First-principles data

HfSe2Br2 [C2/m]
functional: r²SCAN+D3(BJ)
density: 6.060 g/cm³
mean distance to the nearest neighbour: 2.547 Å
lattice constant a: 6.722 Å
lattice constant b: 12.39 Å
lattice constant c: 7.021 Å
β of the conventional cell: 111.5 °

RhSn$_{2}$ [Fm$\bar{3}$m], -1% biaxial strain in the (001) plane
functional: PBEsol
volume: 20.8 Å³ per atom
experiment: unstrained RhSn2 (I4/mcm): volume 19.25 Å³/atom (diffraction)

SrLaPt$_{2}$P$_{2}$ [P$\bar{3}$m1]
functional: PBEsol
theoretical band gap: 0.00 eV

RbBrF2 [R-3m], -2.25% biaxial strain in the (0001) plane, other dimensions held
functional: r²SCAN+D3(BJ)
energy relative to the unstrained cell: 3.570 meV/atom
mean in-plane stress, positive in tension: -1.022 GPa

Hf2Ta3NbC6 [P-3m1]
functional: HSE06
remark: doubtful: it includes the strain energy of another functional's geometry
energy of formation: -0.87 eV per atom

Sr$_{5}$Mg [P$\bar{6}$m2]
functional: MS1
energy of formation: 0.06 eV per atom

SiTe$_{2}$F$_{5}$ [C2/m]
functional: rVV10
energy of formation: -2.26 eV per atom

NiCuAl$_{2}$ [P$\bar{6}$m2]
functional: r2SCAN
lowest optical phonon at the zone centre (negative if imaginary): 117.2 cm⁻¹
resistivity from phonons at 300 K (in the basal plane): 11.43 μΩ cm
resistivity from phonons at 300 K (along c): 5.158 μΩ cm
electron-phonon coupling constant λ: 0.268
electrons' mean free path at 300 K: 15.14 nm

D019 Fe$_{3}$Sn [P6$_{3}$/mmc], -1.2% biaxial strain in the (0001) plane
functional: SCAN+rVV10
volume: 13.6 Å³ per atom
experiment: unstrained Fe3Sn (P63/mmc): volume 13.98 Å³/atom (diffraction)

MgPtPd$_{2}$ [P4/mmm], +2% biaxial strain in the (001) plane
functional: vdW-DF-cx
theoretical band gap: 0.00 eV

TaMoAs$_{2}$ [Imm2], -1% biaxial strain in the (100) plane
functional: r2SCAN
longest distance from As to its first shell of neighbours: 2.593 Å
strain normal to the (100) plane: 0.841 %

Ga$_{3}$AlPN$_{3}$ [Pm], +0.8% uniaxial strain along [100]
functional: SevenNet-0 (machine-learned potential)
remark: without LO-TO splitting
top optical phonon: 512 cm⁻¹